Q: What does r²SCAN+U give for SrLaMnNbO6 (Pc)?
A: The mean atomic volume is 13.2 A^3/atom.

Task: estimate the r²SCAN+rVV10 result for Ir(SO4)2 (C2/m, no. 12).
Answer: mean atomic volume 12.8 A^3/atom

Task: estimate the r2SCAN meta-GGA result for Mg2TaN3 (C2/c, no. 15).
Answer: mean atomic volume 12.2 A^3/atom

Q: What does r2SCAN meta-GGA give for YbPb (P4/mmm)?
A: The mean atomic volume is 28.3 A^3/atom.
Experimentally, YbPb (P4/mmm) has a volume of 28.72 Å³/atom (diffraction).

Task: estimate the r²SCAN+U result for NaCrF6 (Pnma, no. 62).
Answer: mean atomic volume 13.1 A^3/atom

Task: estimate the r²SCAN+U result for Sr2DyMoO6 (P2_1/c, no. 14).
Answer: mean atomic volume 13.9 A^3/atom

Q: What does r2SCAN meta-GGA give for BaPtGeO6 (P312, no. 149)?
A: The mean atomic volume is 14.7 A^3/atom.

Q: What does r²SCAN+rVV10 give for Ba3CrS5 (P6_3/mcm, no. 193)?
A: The mean atomic volume is 24.4 A^3/atom.

Q: What does r2SCAN meta-GGA give for YIrO5 (C2/c, no. 15)?
A: The mean atomic volume is 13.9 A^3/atom.

Q: What does r2SCAN meta-GGA give for itsiite (Ba2CaSi4B2O14)?
A: The mean atomic volume is 13.4 A^3/atom.
Measurements on it find a volume of 13.43 Å³/atom (diffraction).

Task: estimate the r2SCAN meta-GGA result for AgNbS3 (Cmcm, no. 63).
Answer: mean atomic volume 18.7 A^3/atom

Task: estimate the r2SCAN meta-GGA result for LiCa4B3N6 (Im-3m).
Answer: mean atomic volume 12.7 A^3/atom
In the lab, LiCa4B3N6 (Im-3m) shows a volume of 12.86 Å³/atom (diffraction).

Q: What does r2SCAN meta-GGA give for Sr2CeIrO6 (P2_1/c, no. 14)?
A: The mean atomic volume is 14.1 A^3/atom.
Measurements on it find a volume of 14.07 Å³/atom (diffraction).

Task: estimate the r²SCAN+U+rVV10 result for KCaMnCl5 (C2/c, no. 15).
Answer: mean atomic volume 28.9 A^3/atom

Q: What does r²SCAN+rVV10 give for LiC2HO4·H2O (P1, no. 1)?
A: The mean atomic volume is 8.8 A^3/atom.

Q: What does r2SCAN meta-GGA give for matlockite (PbClF) (P4/nmm)?
A: The mean atomic volume is 20.4 A^3/atom.
Measurements on it find a volume of 20.40 Å³/atom (diffraction).